Computed values

Formula  Space group  System  Method  Volume [Å³ per atom]  measured
Ta3NbO6  P-1  -2.4% uniaxial strain along [100]  PET-OMAD-S (machine-learned potential)  13.2  -
NiAl  P213  -  PBEsol  12.0  NiAl (Pm-3m): volume 11.96 Å³/atom (diffraction)
Au8Ag3  C2/m  -  r²SCAN  17.5  -
Cu3Se2Te2V  Cmm2, orthorhombic  ordered, space group Cmm2  HSE06  24.6  -